First-principles data

| compound | space group | case | theory | result | experiment |
|---|---|---|---|---|---|
| ScSbSe2Te | P1 | Mg substituting for Sb (next to 6 Se), 1 in 6 | rVV10 | lattice constant a 4.018 Å; lattice constant b 7.126 Å; lattice constant c 10.02 Å; mean distance from the doped site to its 6 nearest neighbours 2.813 Å; change in volume per atom -2.137 % | - |
| Sc4Rh2PdZn | R-3m | titanium atom occupying a scandium lattice site (TiSc) (next to 1 Pd, 4 Rh and 3 Zn), 1 in every 16 substituted | r2SCAN meta-GGA | lattice constant a 4.592 Å; lattice constant c 22.61 Å; mean distance from the doped site to its 8 nearest neighbours 2.712 Å; change in volume per atom -0.713 % | - |
| RuSi4P4 | P1 | lead atom occupying a phosphorus lattice site (PbP) (site 2 of 4), 1 in every 16 substituted | r2SCAN meta-GGA | lattice constant a 4.998 Å; lattice constant b 5.717 Å; lattice constant c 6.232 Å; mean distance from the doped site to its 4 nearest neighbours 2.612 Å; change in volume per atom 2.709 % | - |
| TbPo | Fm-3m | - | DFT (PBEsol) | lattice constant a 6.331 Å; density 9.632 g/cm³; mean distance to the nearest neighbour 3.165 Å; shortest distance between two atoms 3.165 Å | a = 6.254 Å (NaCl type, 298 K) |
| Ti3Pd4Ag | Pmma | Au substituting for Pd (site 2 of 2), 1 in 16 | r2SCAN meta-GGA | lattice constant a 9.159 Å; lattice constant b 5.690 Å; lattice constant c 4.775 Å; mean distance from the doped site to its 12 nearest neighbours 2.827 Å; change in volume per atom 0.525 % | - |
| Cd2P2O7 | P-1 | - | HSE06 hybrid DFT | lattice constant a 6.612 Å; lattice constant b 6.760 Å; lattice constant c 6.920 Å | - |
| CdS | R3m | - | HSE06 hybrid DFT | lattice constant a 4.168 Å; lattice constant c 50.84 Å; density 4.704 g/cm³; mean distance to the nearest neighbour 2.548 Å; shortest distance between two atoms 2.547 Å | CdS (P63mc): density = 4.82 g/cm³ (300 K) |
| AgLiCdSiS4 | I-4 | - | r2SCAN meta-GGA | lattice constant a 5.514 Å; lattice constant c 11.22 Å; density 3.735 g/cm³; mean distance to the nearest neighbour 2.274 Å; mean distance from S to its 4 nearest neighbours 2.413 Å | - |
| Y3ScIn4N8 | Cm | - | r2SCAN meta-GGA | lattice constant a 21.80 Å; lattice constant b 3.365 Å; lattice constant c 5.795 Å | - |
| SnGeSi4N8 | Pm | - | r2SCAN meta-GGA | lattice constant a 7.824 Å; lattice constant b 3.014 Å; lattice constant c 7.909 Å | - |
| BaCo2F6 | P-31m | manganese atom occupying a cobalt lattice site (MnCo), 1 in every 6 substituted | r2SCAN meta-GGA | lattice constant a 5.425 Å; lattice constant c 5.562 Å; mean distance from the doped site to its 6 nearest neighbours 2.116 Å; change in volume per atom 0.789 % | - |
| SmCuSi | P63/mmc | - | DFT (PBEsol) | lattice constant a 4.095 Å; lattice constant c 8.100 Å; density 6.832 g/cm³; mean distance to the nearest neighbour 2.614 Å; shortest distance between two atoms 2.364 Å | a = 4.185, c = 7.669 Å (diffraction) |
| MnBiVO5 | P1 | - | HSE06 hybrid DFT | lattice constant a 5.396 Å; lattice constant b 6.952 Å; lattice constant c 7.039 Å | - |
| SrYCuS3 | P21/m | - | r2SCAN meta-GGA | lattice constant a 8.274 Å; lattice constant b 3.923 Å; lattice constant c 8.629 Å; density 4.102 g/cm³; mean distance to the nearest neighbour 2.588 Å; β of the conventional cell 103.6 ° | - |
| β-Ti3Au | Pm-3n | Zr substituting for Au, 1 in 8 | r2SCAN meta-GGA | lattice constant a 5.113 Å; mean distance from the doped site to its 12 nearest neighbours 2.904 Å; change in volume per atom 1.519 % | - |
| trigonal BaSi2 | P-3m1 | - | r2SCAN meta-GGA | lattice constant a 4.057 Å; lattice constant c 5.378 Å | a = 4.047, c = 5.33 Å (diffraction) |
| Ge2ZnO2Cl2 | P-1 | - | r2SCAN+rVV10 | lattice constant a 3.386 Å; lattice constant b 6.103 Å; lattice constant c 6.507 Å; density 4.293 g/cm³; mean distance to the nearest neighbour 2.122 Å; mean distance from Cl to its 2 nearest neighbours 2.435 Å | - |
| MgPbSnSe3 | P3m1 | bismuth atom occupying a tin lattice site (BiSn), 1 in every 4 substituted | r2SCAN meta-GGA | lattice constant a 4.143 Å; lattice constant c 10.48 Å; mean distance from the doped site to its 6 nearest neighbours 2.988 Å; change in volume per atom 0.328 % | - |
| PtPdNi2Si2 | P4mm | - | r2SCAN meta-GGA | lattice constant a 3.542 Å; lattice constant c 6.022 Å | - |
| CaB2SiO6 | R-3 | sulfur atom occupying an oxygen lattice site (SO), 4.17% S doping | r2SCAN meta-GGA | lattice constant a 4.667 Å; lattice constant c 15.65 Å; mean distance from the doped site to its nearest neighbour 1.780 Å; change in volume per atom 4.025 % | - |
| Ta2WSe4Te2 | P3m1 | phosphorus atom occupying a tellurium lattice site (PTe) (site 1 of 2), 1 in every 8 substituted | r2SCAN+rVV10 | lattice constant a 3.470 Å; lattice constant c 20.56 Å; mean distance from the doped site to its 3 nearest neighbours 2.380 Å; change in volume per atom -1.032 % | - |
| Au6CuAl2 | Fmmm | - | r2SCAN meta-GGA | lattice constant a 4.137 Å; lattice constant b 11.28 Å; lattice constant c 12.46 Å; density 14.84 g/cm³; mean distance to the nearest neighbour 2.659 Å; shortest distance between two atoms 2.642 Å | - |
| BeP2 | C2/c | Mg substituting for P (site 2 of 5), 1 in 32 | r2SCAN meta-GGA | lattice constant a 10.10 Å; lattice constant b 10.12 Å; lattice constant c 7.976 Å; mean distance from the doped site to its 4 nearest neighbours 2.543 Å; change in volume per atom 1.652 % | - |
| Sr2CuO3 | Immm | Bi substituting for Sr, 1 in 10 | r2SCAN meta-GGA | lattice constant a 3.494 Å; lattice constant b 3.892 Å; lattice constant c 12.79 Å; mean distance from the doped site to its 7 nearest neighbours 2.510 Å; change in volume per atom 0.161 % | - |
| CrSeI | P21/m | S substituting for Se, 1 in 8 | r2SCAN+rVV10 | lattice constant a 6.511 Å; lattice constant b 3.749 Å; lattice constant c 6.590 Å; mean distance from the doped site to its 3 nearest neighbours 2.363 Å; change in volume per atom -0.461 % | - |
| Cs3ReO4 | Imm2 | fluorine atom occupying an oxygen lattice site (FO) (5-fold site), 1 in every 16 substituted | HSE06 hybrid DFT | lattice constant a 6.657 Å; lattice constant b 9.667 Å; lattice constant c 6.340 Å; mean distance from the doped site to its nearest neighbour 2.298 Å; change in volume per atom 0.002 % | - |
| Sc3Sn | Pm-3m | - | r2SCAN meta-GGA | lattice constant a 4.514 Å; density 4.579 g/cm³; mean distance to the nearest neighbour 3.192 Å; mean distance from Sc to its 12 nearest neighbours 3.192 Å | - |
| TiSi2-type RuAl2 | - | lead atom occupying an aluminum lattice site (PbAl), 1 in every 32 substituted | r2SCAN meta-GGA | lattice constant a 4.735 Å; lattice constant b 8.034 Å; lattice constant c 8.823 Å; mean distance from the doped site to its 10 nearest neighbours 2.755 Å; change in volume per atom 1.750 % | - |
| In3Te4 | R-3m | Ir substituting for In (site 2 of 2), 1 in 12 | r2SCAN+rVV10 | lattice constant a 4.253 Å; lattice constant c 40.56 Å; mean distance from the doped site to its 6 nearest neighbours 2.699 Å; change in volume per atom -2.447 % | - |
| CoPt6In | Pmmm | Pd substituting for Co, 1 in 4 | DFT (PBEsol) | lattice constant a 3.924 Å; lattice constant b 3.925 Å; lattice constant c 7.854 Å; mean distance from the doped site to its 12 nearest neighbours 2.766 Å; change in volume per atom 0.649 % | - |
| V2CAs2 | R-3m | - | r2SCAN+D3(BJ) | lattice constant a 2.966 Å; lattice constant c 28.66 Å; density 6.018 g/cm³; mean distance to the nearest neighbour 2.251 Å; mean spacing of the layers 9.554 Å | - |
| Pb2SnS2Se | Pm | - | r2SCAN meta-GGA | lattice constant a 5.986 Å; lattice constant b 6.017 Å; lattice constant c 9.529 Å | - |